the lanthanum scandium oxide LaScO3 (P3m1, trigonal) was studied in r²SCAN, where its cell volume per atom equals 14 Å³/atom. In the lab, LaScO3 (Pnma) shows a volume of 13.31 Å³/atom (diffraction). Within PET-MAD-S 1.6 (machine-learned potential), ZrTi3Si4 (P21/m) (+2.25% uniaxial strain along [010]) is found to have a cell volume per atom of 16 Å³/atom.